1. wurtzite indium arsenide: DFT-PBEsol volume 28.2 Å³/atom; vs expt.: InAs (F-43m): volume = 27.79 Å³/atom (diffraction)
2. Hg6S3Se2Te [P3m1]: DFT-PBEsol (remark: doubtful: it includes the strain energy of another functional's geometry) formation energy -0.18 eV/atom
3. Bi1 La1 O6 Ti2 [P4/mmm], at a pressure of 8 GPa: DFT-PBE density of states within about 0.2 eV of the Fermi level 0.559 states/eV per atom
4. FeS, sheet, on the lattice of FeSe: DFT (LDA) (remark: doubtful) calculated band gap 0.00 eV
5. Al1 O7 Si2 Y1 [C2]: SevenNet-l3i5 (machine-learned potential) lowest optical phonon at the zone centre (negative if imaginary) 102.7 cm⁻¹
6. ordered Mg$_{0.5}$Zn$_{0.5}$O [P$\bar{3}$m1]: optB86b-vdW+U volume 9.2 Å³/atom
7. ordered Sn$_{0.75}$Si$_{0.25}$O$_2$ [R$\bar{3}$], biaxial ε$_∥$ = +1.6%, (0001) plane: HSE06@PBE calculated smallest direct gap 2.769 eV
8. Co6 Ge6 Mg1 [P6/mmm], biaxial ε$_∥$ = -0.5%, (10$\bar{1}$0) plane: DFT-PBE lattice constant c 7.675 Å, density 7.933 g/cm³, mean distance to the nearest neighbour 2.437 Å, shortest distance from Co to its first shell of neighbours 2.409 Å, longest distance from Co to its first shell of neighbours 2.623 Å, strain normal to the (10-10) plane 0.315 %; vs expt.: unstrained Co6 Ge6 Mg1 (P6/mmm): a = 5.071, c = 7.745 Å (diffraction)